HSE gives trigonal SrPtIO₆ in P312 a calculated minimum direct band gap of 1.38 eV.
GW (G₀W₀@HSE06) gives tetragonal Ag₄TeO₅ in I4/m a calculated minimum direct band gap of 1.48 eV, a quasiparticle weight at the valence band maximum of 0.74 and a quasiparticle weight at the conduction band minimum of 0.78.
G₀W₀@HSE06 gives cubic lutetium nitride (LuN) in Fm3̄m (using the r²SCAN-relaxed structure) a calculated minimum direct band gap of 1.98 eV. When it is measured, the smallest direct gap is 1.55 eV (optical absorption edge).
HSE predicts that trigonal CsNaBiF₆ in P3̄1c has a calculated minimum direct band gap of 1.61 eV and a calculated band-gap energy (incl. SOC) of 1.54 eV.
HSE predicts that triclinic V₃TeBr₄Cl₃ in P1 has a calculated minimum direct band gap of 1.98 eV and a calculated band-gap energy (incl. SOC) of 1.90 eV.
HSE gives K3Cu2CoF9 in P4/mmm a calculated minimum direct band gap of 2.66 eV.
GW (G₀W₀@r2SCAN) gives stannite-type CuZn₂GaS₄ a calculated minimum direct band gap of 2.80 eV, a calculated band-gap energy (incl. SOC) of 2.79 eV and a calculated lowest direct bandgap including spin-orbit interaction of 2.79 eV.
HSE predicts that CaFeCl6 in C2/c has a calculated minimum direct band gap of 1.62 eV.
GW (G₀W₀@r2SCAN) predicts that Cu2InAlS4 in I-42m has a calculated minimum direct band gap of 1.81 eV, a calculated band-gap energy (incl. SOC) of 1.78 eV and a calculated lowest direct bandgap including spin-orbit interaction of 1.78 eV.
GW (G₀W₀@r2SCAN) predicts that CuAlGeSe4 in I-4 has a calculated minimum direct band gap of 2.18 eV, a calculated band-gap energy (incl. SOC) of 2.06 eV and a calculated lowest direct bandgap including spin-orbit interaction of 2.11 eV. When CuAlGeSe4 (tetragonal) is measured, the band gap is 2.25 eV.
GW (G₀W₀@r2SCAN) gives orthorhombic BaYCuS₃ in Cmcm a calculated minimum direct band gap of 2.65 eV, a calculated band-gap energy (incl. SOC) of 2.47 eV and a calculated lowest direct bandgap including spin-orbit interaction of 2.65 eV.
GW (G₀W₀@r2SCAN) predicts that chalcopyrite CuBSe₂ has a calculated minimum direct band gap of 2.55 eV, a calculated band-gap energy (incl. SOC) of 2.53 eV and a calculated lowest direct bandgap including spin-orbit interaction of 2.53 eV.
G₀W₀@r2SCAN gives orthorhombic silver iodate (AgIO₃) in Pca2₁ (structure relaxed with r2SCAN+rVV10) a calculated minimum direct band gap of 4.45 eV. Experimentally, it has a band gap of 3.4 eV (approximate value).
G₀W₀@HSE06 gives orthorhombic PbVO₃Cl in Pnma (structure relaxed with r2SCAN+rVV10) a calculated minimum direct band gap of 3.91 eV. Experimentally, it has a band gap of 2.25 eV (powder, diffuse reflectance).
MS2 gives tetragonal TlInTe2 in I4/mcm a calculated minimum direct band gap of 0.67 eV.
GW (G₀W₀@r2SCAN) predicts that α-VO(SO4) in P4/n has a calculated minimum direct band gap of 3.77 eV and an absolute energy difference between the majority- and minority-spin CBMs of 0.54 eV.
r²SCAN predicts that cubic Fr₂AlF₆ in Fm3̄m has a calculated minimum direct band gap of 0.13 eV.
HSE gives trigonal SrFePtO₆ in P312 a calculated minimum direct band gap of 0.84 eV.
GW (G₀W₀@r2SCAN) gives Ni2Sc2O7 in Fd-3m a calculated minimum direct band gap of 1.65 eV.
GW (G₀W₀@r2SCAN) predicts that CdAs2 in I4122 has a calculated minimum direct band gap of 1.53 eV, a calculated band-gap energy (incl. SOC) of 0.93 eV and a calculated lowest direct bandgap including spin-orbit interaction of 1.52 eV. In experiments on it, the band gap is 1.0 eV (approximate value, crystalline).
GW (G₀W₀@r2SCAN) gives Ba2LaCu5S6 in C2/m a calculated minimum direct band gap of 2.16 eV, a calculated band-gap energy (incl. SOC) of 1.98 eV and a calculated lowest direct bandgap including spin-orbit interaction of 2.15 eV.
G₀W₀@PBE gives geikielite (magnesium titanate) (using the r²SCAN-relaxed structure) a calculated minimum direct band gap of 5.69 eV. Measurements on it find a band gap of 3.7 eV (298 K).
evGW0 predicts that Ba2ZnV2O8 in P21/c (on the r2SCAN structure) has a calculated minimum direct band gap of 6.26 eV.
G₀W₀@r2SCAN predicts that tetragonal BaCuTeF in P4/nmm (using the r²SCAN-relaxed structure) has a calculated minimum direct band gap of 2.22 eV. Measurements on it find a band gap of 2.3 eV (P4/nmm, 298 K, bulk).
HSE gives orthorhombic Sr₅TaN₄F₂ in Amm2 a calculated minimum direct band gap of 1.34 eV and a calculated band-gap energy (incl. SOC) of 1.01 eV.